DFT results

Calculations on Mo₂S₃ (P2₁/m) with r2SCAN yield a ΔEf of -0.83 eV per atom. Experimentally, it has a formation enthalpy of -407 kJ/mol (298 K).
With PBEsol, we obtain for a substitutional lead impurity at the titanium site (Pb_Ti) in Ti₂VO₅ (C2/c) (1 out of 8) (remark: doubtful: it relaxed to a cell whose proportions differ from the given one's by over 8%) a net spin magnetization integrated over the cell of 10 μ_B and a maximum spin magnetic moment on a single atom of 1.616 μ_B.
Calculations on a neutral magnesium-on-indium antisite defect (Mg_In) in Mg₃RhPt₂In₃ (P31m) (vs. pure elements, 54 atoms/cell) with PET-OMAD-S (machine-learned potential) yield a defect formation enthalpy ΔHf of -0.05 eV.
With HSEsol, we obtain for a neutral missing silver atom (v_Ag) (next to 6 Ca and 3 Sr) in SrCa₄Ag₂ (P2₁/m) (supercell of 28 atoms) a mean density of states in a window of roughly ±0.4 eV centred on EF of 0.718 states/eV per atom.